With PET-OMAD-S (machine-learned potential), we obtain for InAu(110) surface in P4/mmm (8.0 Å thick film) a specific surface energy of 0.5 J m⁻².

Calculations on Ni2CoMn in Pmmm with SevenNet-0 (machine-learned potential) (remark: not the ground state) yield an isotropic shear modulus μ (Hill approximation) of 46.18 GPa, a Young's modulus E in the Hill approximation of 124.0 GPa, a Poisson's ratio (Voigt–Reuss–Hill average) of 0.343, a speed of sound (longitudinal, polycrystalline) of 4.728 km/s, an isotropic aggregate V_S of 2.312 km/s and a Debye temperature from elastic constants of 346.5 K.

Calculations on a 2D sheet of dibismuth tritelluride in R-3m (layer count 1) with PBE+D3(BJ) yield an electron effective mass of 0.09 mₑ.

Calculations on phosphorus replacing selenium (P_{Se}) (site 2 of 3) in Hg2Mg2TeSe3 in R3m (1 in every 12 substituted) with r2SCAN (remark: doubtful: it includes the strain energy of another functional's geometry) yield a substitution energy E_sub of 1.8 eV.

With PBEsol, we obtain for nitrogen replacing oxygen (N_{O}) (3-fold site) in manganese sulphate in Cmcm (12.5% N substitution) a M_tot per cell of 9 Bohr magnetons and a maximum local spin moment of 3.627 Bohr magnetons.

With PBEsol, we obtain for SnGe2Se3(11-20) surface in P3m1 (8.0 Å thick film) a VBM depth below vacuum of 4.8 eV.

With MACE-MPA-0 (machine-learned potential), we obtain for NbZr2Ta3N3 in Cm an isotropic aggregate V_S of 2.841 km/s and a Debye temperature from elastic constants of 390.4 K.

With PBE+D3(BJ), we obtain for a neutral F interstitial in VS2 in P63/mmc (24-atom cell) a maximum change in position of a host atom of 0.537 Å.

With r2SCAN, we obtain for Zn substituting for Ni in CoNiSi2 in Pmn21 (25% Zn) an average DOS within approximately ±0.4 eV of the Fermi level of 0.306 states/eV per atom.

With r2SCAN, we obtain for SnTiSr2O6(100) surface in I4/m (5.6 Å thick film) an avg. NN distance r_NN of 2.012 Å, an extent of the slab's atomic coordinates along the surface normal of 4.800 Å and a shortest interatomic distance of 1.758 Å.

With HSE06, we obtain for the (110) surface of zinc-blende SiGe in F-43m (4.0 Å film, hydrogen-capped) a calculated energy gap of 3.0 eV. When Si0.5Ge0.5 (alloy, amorphous) is measured, the optical gap is 1.45 eV (film, hydrogenated a-Si,Ge:H, about 50 at.% Ge, glow discharge, Tauc plot).

With r2SCAN, we obtain for Ga2In2AsSb3 in R3m a unit cell dimension a of 4.410 Å and a lattice parameter c of 43.43 Å.

Calculations on MoW(100) surface in Cmmm (6.3 Å thick film) with PBEsol yield an average DOS within approximately ±0.2 eV of the Fermi level of 1.279 states/eV per atom.

With LDA, we obtain for LiMg3 in Fm-3m a volume of 20 Å³/atom.

With PBEsol, we obtain for body-centered cubic molybdenum an average DOS within approximately ±0.2 eV of the Fermi level of 0.624 states/eV per atom and an average electron speed at the Fermi level of 7.827 10⁵ m/s.

Calculations on antifluorite disodium selenide with PBEsol yield a volume of 26 Å³/atom. As measured, Na2Se (Fm-3m) has a volume of 26.31 Å³/atom (diffraction).

With PBE, we obtain for Pd2MoNbSi2(100) surface in Pmn2_1 (5.6 Å thick film) an avg. NN distance r_NN of 2.450 Å, an extent of the slab's atomic coordinates along the surface normal of 4.054 Å and a shortest interatomic distance of 2.347 Å.

With PBE, we obtain for Ga2In3PAs4(11-20) surface in R3m (4.2 Å thick film) a calculated energy gap of 1.6 eV.

With PBE0@PBE, we obtain for ZnCdS2 in P3m1 a calculated energy gap of 3.2 eV.

With PBEsol, we obtain for NiCoSi4(101) surface in P4/mmm (9.2 Å thick film) an avg. NN distance r_NN of 2.288 Å, an extent of the slab's atomic coordinates along the surface normal of 7.618 Å and a shortest interatomic distance of 2.262 Å.

With PBEsol, we obtain for the (110) surface of TiTaSi4 in F222 (4.1 Å film) an average DOS within approximately ±0.2 eV of the Fermi level of 0.697 states/eV per atom.

With LDA, we obtain for Sn4Pt(110) surface in Ccce (8.3 Å thick film) an avg. NN distance r_NN of 2.673 Å, an extent of the slab's atomic coordinates along the surface normal of 7.320 Å and a shortest interatomic distance of 2.649 Å.

Calculations on carbon replacing nitrogen (C_{N}) (site 1 of 4) in trigermanium tetranitride in P31c (1 in every 16 substituted) with PBEsol yield a M_tot per cell of 1 Bohr magnetons and a maximum local spin moment of 0.426 Bohr magnetons.

Calculations on InGaO3(0001) surface in R-3 (18.8 Å thick film) with PBE yield a VBM depth below vacuum of 6.3 eV.

Calculations on nitrogen replacing selenium (N_{Se}) in MoWS3Se in P3m1 (1 in every 4 substituted) with PBE+D3(BJ) yield a unit cell dimension a of 3.162 Å, a lattice parameter c of 12.24 Å, a ⟨d⟩ from the doped site to its 3 NNs of 1.991 Å and a relative change in volume per atom of -1.501 %.

With HSE06@PBE, we obtain for zinc blende gallium mononitride(110) surface (7.9 Å thick film) an EA of 3.9 eV. In the lab, GaN (wurtzite, P63mc) shows an electron affinity of 4.2 eV.

With PBEsol, we obtain for the (11-20) surface of TiW2CN2 in P-6m2 (8.6 Å film) a work function φ of 4.5 eV.

Calculations on BiGaNiIr(100) surface in Pmn2_1 (5.9 Å thick film) with r2SCAN yield an avg. NN distance r_NN of 2.501 Å, an extent of the slab's atomic coordinates along the surface normal of 4.328 Å and a shortest interatomic distance of 2.432 Å.

Calculations on a sheet of Al2TeS with r2SCAN yield an electron effective mass of 0.46 mₑ.

With PBE, we obtain for MoTiSi4(110) surface in F222 (6.1 Å thick film) an avg. NN distance r_NN of 2.453 Å, an extent of the slab's atomic coordinates along the surface normal of 5.561 Å and a shortest interatomic distance of 2.369 Å.

Calculations on the (010) surface of ZrNb2 in Fmmm (14.8 Å film) with PBE yield a specific surface energy of 1.7 J m⁻².

Calculations on AlFe2W in Fm-3m with PBE (remark: not the ground state) yield a magnetic moment of 0.2 μB/atom.